Simulation summary

formula & space group & case & theory & remark & result & measured \\
\hline
PbHfO3 & P-1 & - & BEEF-vdW & - & calculated largest energy gap near the Fermi level 2.404 eV; calculated ε(lowest unoccupied) − ε(highest occupied) 2.404 eV & PbHfO3 (perovskite, Pbam): band gap = 3.4 eV (optical measurement) \\
Rb2HfF6 & #164 & Cs on the Rb site (CsRb), 1 out of 6 & HSE06 & - & calculated largest energy gap near the Fermi level 9.370 eV; calculated ε(lowest unoccupied) − ε(highest occupied) 9.370 eV & - \\
MgLa2Zn4In3 & #21 & Hg on the In site (HgIn) (4-fold site), 1 out of 9 & r2SCAN & - & density of electronic states g(E) within roughly 0.4 eV on either side of the Fermi level 0.395 states/eV per atom & - \\
La3CoGa3Ge2 & #189 & - & HSE06 & - & density of electronic states g(E) within roughly 0.2 eV on either side of the Fermi level 0.303 states/eV per atom; spin polarization P close to the Fermi level 35.28 %; highest spin moment of any atom 1.541 μ_B & - \\
MgNi2AsO6 & #146 & - & AM05 & - & density of electronic states g(E) within roughly 0.4 eV on either side of the Fermi level 0.336 states/eV per atom; spin polarization P close to the Fermi level 38.10 %; highest spin moment of any atom 1.248 μ_B & - \\
LaPdAuIn & R3m & - & HSE06 & - & density of electronic states g(E) within roughly 0.2 eV on either side of the Fermi level 0.544 states/eV per atom; Fermi velocity averaged over the Fermi surface 5.860 10⁵ m/s & - \\
WCrFeAl & #216 & Ge on the Al site (GeAl), 1 out of 8 & r2SCAN & doubtful: the cells may be in different spin or electronic states, so their differences needn't come from the stated change & unit cell dimension a 5.898 Å; mean distance between the dopant and its 8 nearest neighbours 2.565 Å; volumetric strain based on volume per atom 0.359 % & - \\
ZrAgAl & #194 & (11-20) face, 9.1 Å thick film & LDA & - & E_vac − EF 4.59 eV & - \\
Sc2ZrN3 & #71 & (001) face, 14.3 Å thick film & r²SCAN+D3(BJ) & - & E_vac − EF 2.24 eV & - \\
HfZr2Ag & P4/mmm & (110) surface, 11.1 Å film & r2SCAN & - & surface energy 1.77 J m-2 & - \\
CaMgAl & #189 & (10-10) face, 6.8 Å thick film & PBEsol & doubtful & density of electronic states g(E) within roughly 0.2 eV on either side of the Fermi level 0.857 states/eV per atom & - \\
In2Ga2SSe3 & #6 & - & PET-MAD-S 1.6+D3(BJ) (machine-learned potential) & - & modulus of rigidity (Hill average) 18.33 GPa; Hill-averaged Young's modulus 45.90 GPa; Poisson's ratio (Hill) 0.252 & - \\
Ti15In6BiAs2 & #69 & - & PET-OMAD-S (machine-learned potential) & - & compression modulus 110 GPa & - \\
LaPdAuGe2 & - & (100)-oriented slab, ~9 Å thick, indexed on the ordered crystal's axes, outermost Au replaced by Cu & BLYP & - & E_vac − EF 3.37 eV & - \\
Ti2NbAl5 & #139 & (100) face, 5.9 Å thick film & r2SCAN & - & average nearest-neighbor distance ⟨dNN⟩ 2.750 Å; vertical distance between the film's topmost and bottommost nuclei 4.063 Å; minimum nearest-neighbour distance 2.680 Å & - \\
CaNi4Sn6 & I-42m & (001) surface, 14.0 Å film & r²SCAN+rVV10 & - & E_vac − EF 4.48 eV & - \\
PbZr3O7 & #11 & - & PBEsol & - & formation energy -3.07 eV per atom & - \\
Mn3Pd4Zn & I4/mmm & neutral Pd vacancy, 32-atom cell, from the pure elements & N12 & doubtful: it includes the strain energy of another functional's geometry & energy of formation 2.42 eV & - \\
Y4N2STe2 & C2/m & neutral H interstitial, 27-atom cell & optPBE-vdW & doubtful & net spin magnetic moment per cell 0.193 μ_B; highest spin moment of any atom 0.022 μ_B & - \\
MgHfZn2 & Fm-3m & - & MS0 & - & density of electronic states g(E) within roughly 0.4 eV on either side of the Fermi level 0.323 states/eV per atom & - \\
VW5Mo6 & #71 & - & HISS & - & density of electronic states g(E) within roughly 0.4 eV on either side of the Fermi level 0.335 states/eV per atom & - \\
Pt2Ga2Al & #164 & (10-10) face, 11.0 Å thick film & MS-PBEl & doubtful: it includes the strain energy of another functional's geometry & surface energy 1.65 J m-2 & - \\
LaPdGaAl2 & - & (100)-oriented slab, ~9 Å thick ({100} of the parent tetragonal lattice), outermost Al replaced by Tl & PBEsol & - & density of electronic states g(E) within roughly 0.2 eV on either side of the Fermi level 0.648 states/eV per atom & - \\
Fe2CoPdNi2 & #12 & (100) face, 7.5 Å thick film & PBEsol & - & magnetic moment 1.51 Bohr magnetons per atom & - \\